Simulation summary

DFT-PBE gives tetragonal CuGaSe2 in P4/mmm, #123 (uniaxial strain ∥ [001]: +3%) a N(E) within ~0.2 eV of E_F of 0.422 states/eV per atom and an average Fermi velocity of 7.223 10⁵ m/s. LAK gives rhombohedral Li5As in R32, #155 a N(E) within ~0.2 eV of E_F of 0.310 states/eV per atom. DFT-PBEsol predicts that trigonal Gd2O3 in P-3m1, #164 (at the lattice parameters of La2O3) has a lowest zone-centre optic mode frequency (negative when imaginary) of 50.26 cm-1. DFT-PBE predicts that rock salt ZnO in Fm-3m, #225 has a Voigt–Reuss–Hill shear modulus of 61.86 GPa, an isotropic Young's modulus in the Voigt–Reuss–Hill (VRH) scheme of 165.0 GPa, an elastic tensor component C11 of 219.9 GPa, an elastic tensor component C12 of 138.4 GPa and an elastic tensor component C44 of 81.86 GPa. In experiments on ZnO (P63mc), the shear modulus is 44.2 GPa and the Young's modulus is 125 GPa (ceramic, approximate, extrapolated to zero porosity, ultrasonic velocity). DFT-PBE gives CuGaO2 in P3m1 a magnetic moment of 0.0 μB/atom. DFT-PBE gives CdO in Fm-3m a longitudinal sound speed in the polycrystalline material of 4.895 km/s, an isotropic aggregate V_S of 2.403 km/s and a θ_D from elastic constants of 336.0 K. Experiment gives it a Debye temperature of 450 K. DFT-PBE gives hexagonal SiO2 in P6322, #182 (remark: doubtful) a hole eff. mass (directional harmonic avg.) of 1.711 m_0. DFT-PBE gives monoclinic Ag5CuSn2 in Pm, #6 (ε = -3.6% along [001], all other strain components zero) a mean nearest-neighbor separation of 2.867 Å, a shortest Ag–neighbor distance in the first coordination shell of 2.849 Å and a longest Ag–X distance (X = first-shell neighbor) of 3.062 Å. DFT-PBE predicts that rhombohedral ordered Ta0.5Nb0.5B in R-3m, #166 (at the lattice parameters of TaNbC2) has a mean nearest-neighbor separation of 2.240 Å and a mean bond length between the B site and its 6 nearest neighbours of 2.241 Å. MACE-MPA-0 (machine-learned potential) predicts that tetragonal TaZr2W4Al in P4/mmm, #123 has a bulk modulus B_0 of 185 GPa. DFT (LDA) gives WAg in Pm-3m (at 8 GPa) a volume of 15 Å³/atom. DFT-PBEsol gives monoclinic Cu2CdSnO4 in C2/m, #12 a volume of 14 Å³/atom. HSE06@PBE predicts that Sr2HfSnO6 in P4/mmm (at 3 GPa) has a calculated smallest direct gap of 4.663 eV. rev-vdW-DF2 predicts that a sheet of PbSe has a calculated E_gap of 1.2 eV. DFT-PBEsol gives L10 CoPt in P4/mmm (at 1.5 GPa) a volume of 13 Å³/atom. As measured, CoPt (P4/mmm) at ambient pressure has a volume of 13.34 Å³/atom (diffraction). revPBE predicts that a sheet of NiO has a N(E) within ~0.2 eV of E_F of 0.639 states/eV per atom, a spin polarisation near the Fermi level of -46.48 % and a max. atomic spin moment m_s of 0.986 μB. SevenNet-0 (machine-learned potential) gives hexagonal CdHf5 in P-62m, #189 a volume of 22 Å³/atom. HSE06@PBE gives tetragonal ordered Hf0.5Zr0.5O2 in P4/nbm, #125 a calculated smallest direct gap of 5.744 eV. DFT-PBE predicts that a sheet of SnSc2Te4 has an E_form of -0.9 eV/atom. DFT-r2SCAN gives monoclinic In6PAs2Sb3 in Cm, #8 ((100) in-plane biaxial strain of -1%) a cell parameter a of 5.914 Å, a b of 5.802 Å, a c-axis lattice parameter of 18.10 Å, a ρ_calc of 6.604 g/cm3, a mean nearest-neighbor separation of 2.767 Å and a shortest In–neighbor distance in the first coordination shell of 2.641 Å. PBE+D3(BJ) gives HfTi4Se10 in P-3m1 (at 6 GPa) a calculated E_gap of 0.0 eV. DFT-HSE06 gives a sheet of SnSe (at the lattice parameters of GeSe) a conduction band minimum below the vacuum level of 3.1 eV. DFT-PBEsol predicts that monoclinic ordered Zr0.5Ti0.5O2 in P21/m, #11 (at a pressure of 5 GPa) has a volume of 11 Å³/atom. DFT (LDA) predicts that cubic Mg3CTe in Pm-3m, #221 has a volume of 17 Å³/atom.